tetragonal Mo2NiCo (space group P4/mmm, #123)
functional: MACE-MPA-0 (machine-learned potential)
bulk modulus: 248 GPa

trigonal GeAs4S7 (space group P-3m1, #164)
functional: LDA
mean electron mass: 0.22 electron masses

HfZr5GaSb2 (space group Amm2), -3% biaxial strain in the (001) plane
functional: r2SCAN+SOC
volume: 21.1 Å³ per atom

orthorhombic CdCu3S3Se (space group Pmm2, #25)
functional: PET-OMAD-S (machine-learned potential)
bulk modulus: 80 GPa

tetragonal La2Zn5In3 (space group P-4m2, #115)
functional: GGA-PBEsol
shear modulus (Hill average): 28.14 GPa
Young's modulus (Hill average): 74.52 GPa
elastic constant C11: 119.0 GPa
elastic constant C12: 36.63 GPa
elastic constant C13: 56.30 GPa
elastic constant C33: 98.84 GPa

PtBiSn6 (space group R-3)
functional: vdW-DF3-opt2
density of states within about 0.2 eV of the Fermi level: 0.491 states/eV per atom

trigonal BaBiSbO6 (space group P312, #149)
functional: PBEsol+D3(BJ)
remark: doubtful
hole mass (harmonic mean over directions): 3.452 m_e

KInC2O6 (space group R-3)
functional: HSE06+BSE
median energy of the optical transitions: 10.27 eV

monoclinic Nb3Hf2Ta3C8 (space group P2/m, #10)
functional: GGA-PBEsol
mean distance from the Nb site to its 6 nearest neighbours: 2.232 Å

rhombohedral ordered In0.75Ga0.25N (space group R-3m, #166), at 7.5 GPa
functional: SCAN0
calculated smallest direct gap: 2.789 eV

rhombohedral sulphur (S) (space group R-3, #148), at 1.5 GPa
functional: PET-OMat-S+D3(BJ) (machine-learned potential)
volume: 20.3 Å³ per atom
expt.: S (R-3) at ambient pressure: volume = 24.10 Å³/atom (diffraction)

trigonal TiMo3S6Te2 (space group P3m1, #156)
functional: r2SCAN+D3(BJ)
volume: 19.8 Å³ per atom

trigonal Ga4B2As5Sb (space group P3m1, #156)
functional: SevenNet-0 (machine-learned potential)
shear modulus (Hill average): 19.87 GPa
Young's modulus (Hill average): 54.20 GPa
elastic constant C11: 94.64 GPa
elastic constant C12: 44.32 GPa
elastic constant C13: 48.15 GPa
elastic constant C33: 135.9 GPa

trigonal CdPb3Zn4Se8 (space group P3m1, #156)
functional: CAM-B3LYP+SOC
calculated smallest direct gap: 2.723 eV

tetragonal CuGa2PS2 (space group I-4m2, #119), +3% uniaxial strain along [001]
functional: GGA-PBEsol
volume: 19.0 Å³ per atom

tetragonal NbVO5 (space group P4/nmm, #129), on the lattice of NbPO5
functional: HSE06+BSE
binding energy of the lowest direct exciton: 0.515 eV
refractive index at 589 nm with excitons: 2.384

monoclinic scandium dioxide (ScO2) (space group C2/m, #12), -2.4% biaxial strain in the (001) plane
functional: r2SCAN+D3(BJ)
remark: doubtful
hole mass (harmonic mean over directions): 2.297 m_e

tetragonal AgHg2AlSe4 (space group I-42m, #121)
functional: PET-OMat-S (machine-learned potential)
lowest optical phonon at the zone centre (negative if imaginary): 23.60 cm⁻¹

cubic MgZrPdAg (space group F-43m, #216), on the lattice of MgZrPdZn
functional: r²SCAN
bulk modulus: 143 GPa

rhombohedral InGaPSb (space group R3m, #160), +1.5% uniaxial strain along [11-20]
functional: SevenNet-l3i5+D3(BJ) (machine-learned potential)
energy relative to the unstrained cell: 0.955 meV/atom
uniaxial stress, positive in tension: 0.758 GPa

orthorhombic iron monoaluminide (FeAl) (space group Pnma, #62)
functional: PBEsol+SOC
density of states within about 0.2 eV of the Fermi level: 0.752 states/eV per atom
largest spin moment on one atom: 1.876 μB
largest orbital moment on one atom, in size: 0.062 μB
expt.: FeAl (Pm-3m): ordered moment = 0 μB (for Fe)

orthorhombic Au2CdGeTe4 (space group Pmm2, #25)
functional: HSE
remark: doubtful: it includes the strain energy of another functional's geometry
energy relative to the I-42m order: 31.68 meV/atom

tetragonal Y2Pd2O5 (space group P42/m, #84)
functional: PET-OMat-S (machine-learned potential)
volume: 12.7 Å³ per atom

tetragonal K2SrCdSb2 (space group P-4m2, #115)
functional: PET-OMAD-S (machine-learned potential)
remark: without LO-TO splitting
top optical phonon: 165 cm⁻¹

cubic Mg6TiSe8 (space group Fm-3m, #225)
functional: SevenNet-l3i5 (machine-learned potential)
volume: 21.9 Å³ per atom

orthorhombic VTa2NiSi4 (space group Pmm2, #25), at 3 GPa
functional: HSE
volume: 13.7 Å³ per atom

orthorhombic BrI (space group Cmcm, #63), -3% biaxial strain in the (001) plane, other dimensions held
functional: revPBE0
calculated smallest direct gap: 3.217 eV

orthorhombic TiAu3 (space group Pmmn, #59)
functional: EAM (force field)
shear modulus (Hill average): 26.56 GPa
Young's modulus (Hill average): 75.12 GPa
Poisson's ratio (Hill average): 0.414
longitudinal speed of sound in a polycrystal: 3.460 km/s
transverse speed of sound in a polycrystal: 1.326 km/s
elastic Debye temperature: 172.3 K

orthorhombic Al6PSb5 (space group Pmmm, #47), at 3 GPa
functional: GGA-PBEsol
volume: 19.8 Å³ per atom

tetragonal ordered TaW0.5Mo2.5 (space group I4/mmm, #139)
functional: HSE
remark: without LO-TO splitting
top optical phonon: 273 cm⁻¹

orthorhombic PN2F5 (space group Immm, #71)
functional: RPA@r2SCAN
energy of formation: -1.89 eV per atom

monoclinic PdNb2S6 (space group C2/m, #12)
functional: r2SCAN+D3(BJ)
lattice constant a: 11.80 Å
lattice constant b: 3.276 Å
lattice constant c: 9.940 Å
density: 4.640 g/cm³
mean distance to the nearest neighbour: 2.399 Å
β of the conventional cell: 115.5 °